First-principles data

monoclinic In$_3$GaN$_2$As$_2$ (Cm), ε$_{biax}$ = -1% in the (010) plane by GGA-PBEsol -> volume per atom 19 Å3/atom
rhombohedral CS$_{14}$ (R$\bar{3}$m), under 1.5 GPa by r2SCAN+D3(BJ) -> volume per atom 23 Å3/atom; vs measured: CS14 (R-3m) at ambient pressure: volume = 25.30 Å³/atom (diffraction)
rhombohedral Mg$_2$AsH (R$\bar{3}$m) by SCAN -> volume per atom 22 Å3/atom
hexagonal pentacopper silicide (P$\bar{6}$2m), uniaxial strain ε = -2% along [11$\bar{2}$0] by mBEEF -> volume per atom 11 Å3/atom
tetragonal RuNiGe (P4/nmm) by SevenNet-0 (machine-learned potential) -> volume per atom 13 Å3/atom
K2Na2HfTe4 (C222) by rev-vdW-DF2 -> volume per atom 40 Å3/atom
MgScZnGa (Pmmm) by SCAN+rVV10 -> volume per atom 18 Å3/atom
orthorhombic Ca$_2$Mg$_2$SeS$_3$ (Amm2) by r²SCAN -> volume per atom 23 Å3/atom
tetragonal Sc$_3$S$_4$ (I4/mmm) by r²SCAN -> volume per atom 20 Å3/atom
B11 TiAg, uniaxial strain ε = +0.8% along [110] by EAM (force field) -> volume per atom 18 Å3/atom; vs measured: unstrained TiAg (P4/mmm): volume = 17.17 Å³/atom (diffraction)
wolframite-type MgMoO4 (P2/c), at 4 GPa by MACE-MPA-0 (machine-learned potential) -> volume per atom 11 Å3/atom; vs measured: MgMoO4 (C2/m) at ambient pressure: volume = 13.23 Å³/atom (293 K, diffraction)
SrZnSn3 (I4mm) by SOGGA11 -> volume per atom 30 Å3/atom